r2SCAN+D3(BJ)+SOC gives a neutral P-on-Al antisite defect (PAl) in Al₂Ga₃P₃Sb₂ [Cm] (30-atom supercell) a calculated widest band gap in the vicinity of the Fermi level of 0.355 eV and a calculated HOMO-LUMO energy gap ΔEHL of 0.355 eV. DSH gives a neutral H vacancy defect (VH) (site 3 of 3) in CaKRbH₄ [I4mm] (35-atom supercell) a calculated widest band gap in the vicinity of the Fermi level of 3.006 eV, a calculated HOMO-LUMO energy gap ΔEHL of 2.790 eV, a total spin magnetic moment of the cell of 1 μB and a maximum local spin moment of 0.041 μB. DFT-HSE06 gives Ga substituting for Cu (site 1 of 2) in kesterite Cu2ZnGeS4 [I-4] (1 in 8) a calculated widest band gap in the vicinity of the Fermi level of 1.196 eV and a calculated HOMO-LUMO energy gap ΔEHL of 0.000 eV. As measured, undoped Cu2ZnGeS4 (I-4) has a band gap of 2.25 eV (single crystal, spectroscopic ellipsometry at room temperature). DFT-HSE06 predicts that a neutral P-on-In antisite (site 1 of 4) in InGaP2 [R3m] (48-atom cell) (remark: doubtful) has a calculated widest band gap in the vicinity of the Fermi level of 0.442 eV. As measured, undoped Ga0.5In0.5P (alloy, F-43m) has a band gap of 1.98 eV.